First-principles data

Within r2SCAN, hexagonal Al2Cd3Ge3C2 (P-6m2, hexagonal) (pressurized to 3 GPa) is found to have a DOS within ~0.2 eV of EF of 0.395 states/eV per atom. B2 AlNi (Pm-3m, cubic) was studied in SCAN, where its DOS within ~0.2 eV of EF equals 0.392 states/eV per atom and its average electron speed at the Fermi level equals 7.658 10⁵ m/s. Within PBE, AlB2-type LuSi2 ((0001) plane strained biaxially by +0.5%) is found to have a V/N of 18.4 A^3/atom. In the lab, unstrained LuSi2 (P6/mmm) shows a volume of 16.31 Å³/atom (diffraction). orthorhombic TiSiO4 (Cmmm, orthorhombic) (ε_[100] = -2.25%, uniaxial) was studied in PBE (remark: doubtful), where its average high-frequency dielectric constant equals 5.719. Within PBE, hexagonal FeMnAs (P-62m, hexagonal) is found to have a net magnetic moment μ of 1.48 Bohr magnetons per atom. trigonal Co2CCl2 (P-3m1, trigonal) was studied in LDA (VWN), where its DOS within ~0.2 eV of EF equals 0.724 states/eV per atom, its spin polarisation of the electronic states near the Fermi level equals -45.74 % and its maximum local spin moment equals 0.634 μ_B. Within PET-OMat-S (machine-learned potential), beta-HgS (F-43m) (on the lattice of CdS) is found to have a longitudinal sound speed in the polycrystalline material of 3.323 km s⁻¹, a polycrystalline transverse sound velocity of 1.543 km s⁻¹ and a Debye temperature from elastic constants of 174.3 K. When unstrained HgS (cinnabar, P3121) is measured, the longitudinal speed of sound is 2.4 km/s and the transverse speed of sound is 1.27 km/s. When unstrained HgS (phase not stated) is measured, the Debye temperature is 152 K (calorimetric, extrapolated to 0 K). Within PBE+D3(BJ), monoclinic TaGaSe4 (P2/m, monoclinic) is found to have a shortest Ta nearest-neighbour distance of 2.578 Å and a longest Ta bond length in the first coordination shell of 2.603 Å. Te (Pm-3m) (-1.2% biaxial strain in the (001) plane) was studied in PBE, where its density ρ equals 6.589 g/cm^3, its mean nearest-neighbor separation equals 3.161 Å, its shortest Te nearest-neighbour distance equals 3.161 Å, its longest Te bond length in the first coordination shell equals 3.219 Å and its εzz (z normal to the (001) plane) equals 0.628 %. Experiment gives unstrained Te (A8, P3121) a density of 6.23 g/cm³ (X-ray). Within PBEsol, monoclinic Nb2TaCN2 (C2, monoclinic) ((100) plane strained biaxially by +1.2%) (remark: doubtful: the k-mesh, or the interpolation on it, may be too coarse) is found to have a DOS within ~0.2 eV of EF of 0.427 states/eV per atom. Within r2SCAN, Mg2Si (Fm-3m) is found to have a V/N of 21.2 A^3/atom. As measured, it has a volume of 21.22 Å³/atom (diffraction). AlSb ((001) plane strained biaxially by +1.5%) was studied in PBE+D3, where its V/N equals 30.2 A^3/atom. Experiment gives unstrained AlSb (F-43m) a volume of 28.86 Å³/atom (diffraction). Within PBE, orthorhombic Ni3BAs (Cmcm, orthorhombic) is found to have an a-axis lattice constant of 3.058 Å, a cell length b of 9.403 Å and a unit-cell edge length c of 7.825 Å. Al4P2AsSb (Pmm2) (-1.5% uniaxial strain along [001]) was studied in PBEsol, where its longest Al bond length in the first coordination shell equals 2.615 Å and its average strain perpendicular to the loading direction equals 0.510 %. hexagonal Nb2AsP (P-6m2, hexagonal) was studied in PBEsol, where its DOS within ~0.2 eV of EF equals 0.222 states/eV per atom, its average electron speed at the Fermi level equals 3.143 10⁵ m/s, its isotropic shear modulus μ (Hill approximation) equals 115.2 GPa, its E_VRH equals 286.7 GPa, its second-order elastic constant C11 equals 264.1 GPa and its second-order elastic constant C12 equals 108.0 GPa. Ni3Cu3In2 (Pmm2) was studied in r2SCAN, where its enthalpy of formation equals -0.04 eV per atom. zinc-blende AlP was studied in HSE06, where its calculated minimum vertical band gap equals 4.150 eV. Measurements on it find a smallest direct gap of 3.62 eV (zincblende, 300 K, excitonic gap, photoluminescence). Within MACE-MPA-0 (machine-learned potential), tetragonal Sr4As2O (I4/mmm, tetragonal) is found to have a lowest optical-branch frequency at the BZ center (negative for an imaginary mode) of 57.40 cm⁻¹. tetragonal WZr3Hf3N7 (I4mm, tetragonal) was studied in PBE, where its V/N equals 11.6 A^3/atom. trigonal ZnMgTe2 (P3m1, trigonal) was studied in HSE06, where its calculated band-gap energy equals 2.25 eV. Within SevenNet-l3i5 (machine-learned potential), Al2NP (P3m1) (+0.75% biaxial strain in the (0001) plane) is found to have a V/N of 14.8 A^3/atom. cubic ZrHf3O8 (Pm-3m, cubic) was studied in MACE-MPA-0 (machine-learned potential), where its enthalpy of formation equals -3.61 eV per atom. cinnabar-type HgSe (P3221, trigonal) ((0001) plane strained biaxially by +2.25%) was studied in PBE+D3(BJ) (remark: doubtful), where its calculated band-gap energy equals 0.72 eV. Experimentally, unstrained HgSe (F-43m) has a band gap of 0.0 eV (zero-gap material). WMo3Se8 (Pmm2) (-2.4% biaxial strain in the (010) plane) was studied in rev-vdW-DF2, where its calculated band-gap energy equals 0.94 eV.